First-principles data

alpha-GeSe, nanosheet, 3-layer slab | DFT-LDA | valence band maximum below the vacuum level 4.75 eV; vs measured: GeSe (orthorhombic (GeS-type, Pnma)): ionisation energy = 5.47 eV (photoemission)
hexagonal GaTi2 in P6_3/mmc, hexagonal, (10-10)-oriented surface, film thickness 11.6 Å | DFT (PBEsol) | N(E) within ~0.2 eV of EF 1.493 states/eV per atom
AlGaN2 in P4/mmm | DFT-LDA (remark: doubtful: it includes the strain energy of another functional's geometry) | alloy formation enthalpy from the Fm-3m parent compounds AlN and GaN 36.31 meV per atom
orthorhombic BiO4P in Cmcm, orthorhombic, (100)-oriented surface, film thickness 10.5 Å | MS2 | valence band maximum below the vacuum level 7.47 eV
Rh, (111)-oriented surface, film thickness 8.9 Å | WC (remark: doubtful: it includes the strain energy of another functional's geometry) | E_surf 2.41 J/m²
trigonal AgCoCuIn in P3m1, trigonal | DFT (PBEsol) | magnetic moment 0.37 μB/atom
SnPtS2Se2 in Pm, sheet, 2 layers | HSE06@PBE | computed energy gap 1.52 eV
TeZn, (110)-oriented surface, film thickness 6.4 Å | DFT (PBE) | valence band maximum below the vacuum level 5.16 eV; vs measured: ionisation energy = 5.76 eV ((110) face)
4H-CSi, B(C) center (site 1 of 2), 1/16 substitution | DFT (PBE) | cell length a 3.101 Å | c-axis length 10.21 Å | doped-site bond distance d_avg, averaged over the 4 nearest neighbours 1.955 Å | lattice volume change on a per-atom basis 1.389 %
NbW3 in P4/mmm, neutral Nb-on-W antisite (next to 8 W), 32-atom cell | DFT (PBEsol) | N(E) within ~0.4 eV of EF 0.432 states/eV per atom
rhombohedral Al2O3 in R3m, rhombohedral, (11-20)-oriented surface, film thickness 4.5 Å | SCAN | computed minimum vertical band gap 3.749 eV; vs measured: bulk Al2O3 (α, R-3c): band gap = 8.8 eV (direct)
TaNbTe5Se3 in P1 | PBE+SOC (remark: doubtful: it includes the strain energy of another functional's geometry) | heat of formation -0.36 eV per atom
triclinic ordered Hf0.25Zr0.75O2 in P1, triclinic, Hf(Zr)[0] center (site 3 of 3), relative to the pure elements, supercell of 36 atoms | PET-OMat-S (machine-learned potential) | formation energy -0.32 eV
In3GaAl2N6 in P1, neutral N interstitial, 24-atom cell | r2SCAN+D4 | total spin magnetic moment of the cell 1 Bohr magnetons | largest single-site spin moment (m_max) 0.402 Bohr magnetons
trigonal NiSeTe in P3m1, trigonal, Se(Te)[0] center, relative to the pure elements, supercell of 27 atoms | DFT (PBEsol) | formation energy -0.03 eV
B1 ClCs, (001)-oriented surface, film thickness 6.9 Å | PBE+D3(BJ) | electron affinity (EA) 0.98 eV
monoclinic Ag2CuSn in Pm, monoclinic | MACE-MPA-0 (machine-learned potential) | heat of formation 0.04 eV per atom
orthorhombic LaTe6Y in Amm2, orthorhombic, nanosheet, 2-layer slab | DFT-LDA | E_vac − EF 5.11 eV
wurtzite ZnO in P63mc, (10-10) surface, 11.2 Å film | DFT (PBEsol) | average distance from each atom to its closest neighbor 1.921 Å | z_max − z_min of the slab's atomic positions 9.369 Å | minimum atomic pair distance r_min 1.847 Å
GaSb, (110)-oriented surface, film thickness 4.4 Å | PBE+rVV10L | valence band maximum below the vacuum level 4.83 eV; vs measured: ionisation energy = 4.76 eV (single crystal, (110) face, photoelectric threshold)
monoclinic Hf2MoN6Zr3 in Pm, monoclinic, Hf(Zr)[0] center (site 3 of 3), 24-atom host supercell | DFT (PBE) | N(E) within ~0.4 eV of EF 0.372 states/eV per atom
In4GaPAs4 in I-4m2, (100) surface, 4.2 Å film | HSE06 hybrid DFT | electron affinity (EA) 3.54 eV
stishovite (SiO2) in P42/mnm, (100) surface, 4.2 Å film | HSE06@PBE | computed minimum vertical band gap 6.518 eV; vs measured: bulk SiO2 (P42/mnm): optical gap = 8.75 eV (single crystal, 290 K, optical absorption threshold)
monoclinic Cl2P2TiZr in Pm, monoclinic | r2SCAN+D3(BJ) (remark: doubtful) | conduction-band effective mass 1.67 m_e
tetragonal ordered MgTe0.5S0.5 in P4/mmm, tetragonal | WC (remark: doubtful: it includes the strain energy of another functional's geometry) | alloy formation enthalpy from the Fm-3m parent compounds MgTe and MgS 141.2 meV per atom
CoTi in Pm-3m | DFT (PBEsol) | volume 12.6 A^3/atom
α-Li2O, Va(Li)[0] center, Li-rich environment, 48 atoms per supercell | SevenNet-l3i5+D3(BJ) (machine-learned potential) | formation energy 3.39 eV
monoclinic As2BaGa2 in P2_1/c, monoclinic, (010)-oriented surface, film thickness 20.2 Å | PBE0@PBE | computed energy gap 1.77 eV
CaAl2Si2 in P-3m1, (11-20) surface, 6.2 Å film | RPBE (remark: doubtful: it includes the strain energy of another functional's geometry) | E_surf 0.86 J/m²
BPS4 in I-4, (100) surface, 5.3 Å film | PBE0@PBE | valence band maximum below the vacuum level 6.82 eV
monoclinic Al2GaIn5P6Sb2 in Pm, monoclinic | DFT (PBEsol) | heat of formation -0.19 eV per atom
rock-salt CdS in Fm-3m, (001) surface, 13.5 Å film | DFT (PBEsol) | E_surf 0.39 J/m²